Calculated properties

r²SCAN predicts that the (100) facet of stannite copper iron tin sulphide (film thickness 8.1 Å) (remark: not the ground state) has a D(E) averaged from about 0.2 eV below to about 0.2 eV above E<sub>F</sub> of 0.365 states/eV per atom, a spin polarization near E<sub>F</sub> of 47.16 % and a largest atomic spin magnetic moment of 3.498 μB.
vdW-DF-C09 gives rhombohedral trinickel carbide a D(E) averaged from about 0.4 eV below to about 0.4 eV above E<sub>F</sub> of 0.629 states/eV per atom.
HSE predicts that Bi<sub>2</sub>Hg<sub>13</sub>Se<sub>9</sub>Te<sub>6</sub> [P1, No. 1] (short dopant–dopant distance) (remark: doubtful: it includes the strain energy of another functional's geometry) has a pairwise interaction energy ΔE<sub>int</sub> (positive = repulsive) of -0.734 eV.
HSEsol gives the (001) surface of SrHN [Pnma] (11.1 Å film) an ionisation energy of 3.04 eV.
r2SCAN+SOC gives the (001) facet of zirconium sulfide Zr<sub>5</sub>S<sub>2</sub> [C2/c, No. 15] (film thickness 15.9 Å) (remark: doubtful: it includes the strain energy of another functional's geometry) a surface energy of 1.68 J m⁻².
GGA-PBEsol predicts that the (11-20) facet of Ge<sub>4</sub>S<sub>2</sub>SeTe [R3m, No. 160] (film thickness 3.9 Å) has an EA of 3.94 eV.
PET-OMAD-S (machine-learned potential) predicts that In replacing Sb (InSb) (site 1 of 2) in calcium bismuth antimonide Ca<sub>8</sub>BiSb<sub>5</sub> [I-4, No. 82] (sublattice concentration 1/10) has a substitution energy E<sub>sub</sub> of 1.35 eV.
LDA gives a neutral Ni-site vacancy (VNi) (site 2 of 3) in Mg<sub>2</sub>LaNi<sub>9</sub> intermetallic [R-3m, No. 166] (periodic cell with 36 atoms) a D(E) averaged from about 0.4 eV below to about 0.4 eV above E<sub>F</sub> of 1.136 states/eV per atom, a spin polarization near E<sub>F</sub> of -14.72 %, a total spin magnetic moment of the cell of 3.828 μB and a largest atomic spin magnetic moment of 0.187 μB.
optB88-vdW predicts that Lu replacing Y (LuY) (next to 3 P and 3 Te) in P<sub>3</sub>SeTe<sub>4</sub>Y<sub>8</sub> [R-3m, No. 166] (sublattice concentration 1/16) has a D(E) averaged from about 0.4 eV below to about 0.4 eV above E<sub>F</sub> of 0.377 states/eV per atom.
r²SCAN predicts that In replacing Si (InSi) in ruthenium nickel silicide RuNi<sub>3</sub>Si<sub>8</sub> [Fmmm, No. 69] (sublattice concentration 1/16) has an a-axis length of 7.732 Å, a unit-cell parameter b of 7.745 Å, a unit-cell parameter c of 11.06 Å, a mean dopant–neighbour distance over the 10 closest atoms of 2.674 Å and a relative variation of the volume per atom of 3.054 %.
WC gives a neutral Hg-site vacancy (VHg) in magnesium cadmium mercury sulfide MgCd<sub>2</sub>HgS<sub>4</sub> [Pm, No. 6] (periodic cell with 32 atoms) (remark: doubtful: the moment doesn't fit the electron count, so bands are partly filled on this k-mesh) a theoretical largest gap near E<sub>F</sub> of 1.320 eV and a theoretical occupied-unoccupied gap of 0.000 eV.
HLE17 predicts that Zn replacing Al (ZnAl) (next to 8 Al and 4 Rh) in Rh<sub>2</sub>Al<sub>5</sub> intermetallic [P6<sub>3</sub>/mmc, No. 194] (sublattice concentration 1/20) has a D(E) averaged from about 0.4 eV below to about 0.4 eV above E<sub>F</sub> of 0.241 states/eV per atom.
optPBE-vdW predicts that Tl substituting for Sn in Sn2TiO4 [P42/mbc] (1 in 8) has a theoretical largest gap near E<sub>F</sub> of 0.833 eV and a theoretical occupied-unoccupied gap of 0.000 eV. In the lab, undoped Sn2TiO4 (P42/mbc) shows a band gap of 1.5 eV (powder, surface photovoltage spectroscopy).
r²SCAN gives Ti2VPd8 [C2/m] a D(E) averaged from about 0.4 eV below to about 0.4 eV above E<sub>F</sub> of 0.672 states/eV per atom.
r2SCAN+D3(BJ)-ATM gives a neutral Al-site vacancy (VAl) (5-fold site) in Sr<sub>2</sub>Pt<sub>4</sub>GaAl<sub>3</sub> intermetallic [P-4m2, No. 115] (30-atom cell, chemical potentials of the pure elements) a formation energy of 2.29 eV.
GGA-PBEsol gives the scandium zirconium nitride Sc<sub>3</sub>Zr<sub>2</sub>N<sub>4</sub> [R-3m, No. 166] a lowest optical-branch frequency at the BZ center (negative for an imaginary mode) of 84.46 cm⁻¹.